Computed values

AlBr3 in P2_1/c by RPBE (remark: it relaxed far from the starting structure) → formation energy from the elements -1.2 eV per atom [experiment: formation enthalpy -527.2 kJ/mol (298.15 K, evaluated thermochemical table)]